First-principles data

A (40-1) slab of lithium titanium sulfide (LiTi2S4) (space group C2/m, monoclinic) was studied in r2SCAN+rVV10, where its surface energy σ equals 0.54 J m⁻².
Within DFT (r2SCAN), intermetallic Ti3MoNi (space group R3m, rhombohedral) is found to have an average interband ε_2 from 800 to 2500 nm of 62.4, an average C_abs/V of a small sphere in water (λ = 700–1350 nm) of 2.96 μm² per μm³ and an average C_abs/V of a small sphere in water (λ = 400–700 nm) of 11.2 μm² per μm³.
Measurements on Ca2Pt3Al9 (Cmcm) find a volume of 16.90 Å³/atom (293 K, diffraction). intermetallic Ca2Pt3Al9 (space group Cmcm, orthorhombic) was studied in DFT (r2SCAN), where its volume equals 16.9 Å^3/atom.
intermetallic Zr5In4Al (space group P4/m, tetragonal) was studied in r2SCAN, for the best-conducting or the mean polarisation (remark: above a zero of ε1 at 1.23 eV that is too damped to count), where its E_pl of the lowest plasmon mode (best-conducting or average polarization) equals 14.52 eV.
Within DFT (r2SCAN), the (021) surface of MnMoN2 (space group Pbcm) (remark: perhaps lowered by a distortion) is found to have a surface energy σ of 2.21 J m⁻².
Zn2OS (space group I-42d, tetragonal) was studied in DFT (r2SCAN), where its density ρ equals 4.88 g cm⁻³, its energy above the convex hull of competing phases equals 65 meV atom⁻¹ and its crystal binding energy relative to isolated atoms equals 3.43 eV per atom.
cesium gold silicide (Cs3AuSi4) (space group Pmmn, orthorhombic) was studied in DFT (r2SCAN), where its bulk modulus equals 20 GPa.
Within hybrid DFT (HSE06), CuSiON (space group Cmce, orthorhombic) is found to have an a-axis lattice thermal conductivity at 300 K (BTE, HSE06) of 38.51 W m-1 K-1, a κ_L along b at 300 K (BTE, HSE06) of 25.02 W m-1 K-1, a HSE06 κ_ph(300 K) along the crystallographic c axis from the Peierls–Boltzmann equation of 36.79 W m-1 K-1, a mean free path above which phonons carry half of the heat at 300 K (Boltzmann transport, HSE06) of 64.4 nm, an isotopically pure mean κ_L at 300 K (HSE06, BTE) of 34.36 W m-1 K-1 and a relative weight of the four-phonon channel in the scattering of phonons that carry heat, from HSE06-based Boltzmann transport at 300 K of 9.1 %.
V2SiO4 (space group Fd-3m, cubic) was studied in r2SCAN+U, where its density ρ equals 4.61 g cm⁻³ and its energy above the convex hull of competing phases equals -43 meV atom⁻¹.
Within DFT (r2SCAN), intermetallic Y4AuGa12 (space group Im-3m, cubic) is found to have a plasma frequency anisotropy ω_p,mid/ω_p,max along the principal axes of 1, a solar absorption efficiency of a flat surface of 31 %, a daylight transmittance at a film thickness of 200 nm of 0.00 %, a plasmonic FOM (−Re ε/Im ε) at 555 nm of 0.40, a reflectance (555 nm) of 67 % and a reflectance contrast between polarisations at 555 nm of 0 points.
Within the Bethe-Salpeter equation for an X-ray absorption spectrum (on r2SCAN's bands), Al4SiO8 (space group P-1) (element: O) is found to have an O K-edge XANES first-peak cross section (BSE) of 1.81 Mb.
ilmenite-type cadmium metagermanate was studied in PBEsol, with the gap widened to HSE06's, where its high-frequency dielectric constant with the band gap corrected to the HSE06 value equals 4.2 and its ε_static (E_g widened to the HSE06 value) equals 14.2.